First-principles data

1T-SnSSe, nanosheet, thickness 1 layer by rev-vdW-DF2 (remark: doubtful) => ionization potential 6.49 eV
white tin (Sn), (101) surface plane, thickness t = 11.3 Å by PW91 => density of states within about 0.2 eV of the Fermi level 0.471 states/eV per atom
Hf2ZrS2Se4 (Cm) by r2SCAN+D3(BJ) => volume 24.4 Å³/atom
Mo3CrN4 (P-6m2), neutral Cr-on-Mo antisite (site 2 of 2), 32-atom cell by GGA-PBE => density of states within about 0.4 eV of the Fermi level 0.574 states/eV per atom, spin polarisation near the Fermi level 0.38 %
Sc2Ni2SnTe (11-20) surface (R3m), thickness t = 4.3 Å by LDA => ionization potential 3.95 eV
Sn2GeSi (010) surface (Cm), thickness t = 8.3 Å by GGA-PBEsol => work function 4.40 eV
GaAl2N3 (Cmc2_1), neutral aluminum on the gallium site (Al_Ga), 48 atoms per supercell by HSE06@PBE => theoretical widest gap near the Fermi level 4.791 eV, theoretical gap between filled and empty levels 4.791 eV [lab value: GaAl2N3 (alloy, P63mc): band gap 4.87 eV (film, optical transmittance and reflectance)]
HfSnS2Se2 (P2/m), +0.5% biaxial strain in the (100) plane by r2SCAN+rVV10 => density of states within about 0.4 eV of the Fermi level 0.110 states/eV per atom
SiO2 (010) surface (Cc), thickness t = 8.8 Å by GGA-PBE => electron affinity 4.99 eV [lab value: SiO2 (amorphous): electron affinity 0.9 eV (298 K)]
MgIn3 (100) surface (I4/mmm), thickness t = 4.6 Å by r²SCAN => work function 4.08 eV
In3AsP2 (110) surface (P4mm), thickness t = 8.5 Å by GGA-PBE => surface energy 0.31 J/m2
YScO3 (R32), nitrogen replacing oxygen (N_O) (site 1 of 2), substitution level 1/18 by r²SCAN => net spin moment of the cell 1 μB, largest spin moment on one atom 0.555 μB
C54-TiSi2 (001) surface, thickness t = 6.4 Å by GGA-PBE (remark: doubtful: it includes the strain energy of another functional's geometry) => surface energy 1.88 J/m2
W4S7Se (P3m1), Cl substituting for Se, 1 in 4 by PBE+D3(BJ) => theoretical widest gap near the Fermi level 0.353 eV, theoretical gap between filled and empty levels 0.000 eV
B3 ZrC, neutral vacant zirconium site (Va_Zr), 32 atoms per supercell by GGA-PBE (remark: doubtful: the moment doesn't fit the electron count, so bands are partly filled on this k-mesh) => net spin moment of the cell 2.109 μB, largest spin moment on one atom 0.152 μB
NiAs-type CrSb (11-20) surface, thickness t = 8.0 Å by GGA-PBEsol => density of states within about 0.4 eV of the Fermi level 0.637 states/eV per atom, spin polarisation near the Fermi level 41.42 %, largest spin moment on one atom 3.378 μB
KNbO3 (Amm2), neutral O vacancy (site 2 of 2), under -1% of biaxial strain in the (100) plane, 30-atom cell, from the pure elements by MACE-MPA-0 (machine-learned potential) => formation energy 4.36 eV
CoFe (Cmmm) by GGA-PBEsol => formation energy 0.01 eV/atom
InGa3Se2S2 (Pm) by PBE+D3(BJ) => electron effective mass 0.14 m_e
WMo3Se2Te6 (P3m1), scandium replacing tungsten (Sc_W), substitution level 1/4 by PET-OMat-S (machine-learned potential) (remark: doubtful: it includes the strain energy of another functional's geometry) => substitution energy -1.18 eV
B3 MgO (110) surface, thickness t = 6.4 Å by GGA-PBE => ionization potential 5.55 eV [lab value: MgO (Fm-3m): ionisation energy 6.7 eV (MIES)]
HfSiC2 (R3m), indium replacing silicon (In_Si), +2.25% biaxial strain in the (0001) plane (indexed on the ordered cell), 1 in 7 by GGA-PBE (remark: doubtful) => net spin moment of the cell 0.294 μB, largest spin moment on one atom 0.012 μB
Li2Al2SiGe3O12 (P1) by SevenNet-0 (machine-learned potential) => bulk modulus 114 GPa
In3AlN4 (P3m1), neutral vacant indium site (Va_In) (site 2 of 3), 32-atom cell, chemical potentials of the pure elements by GGA-PBEsol => formation energy 6.38 eV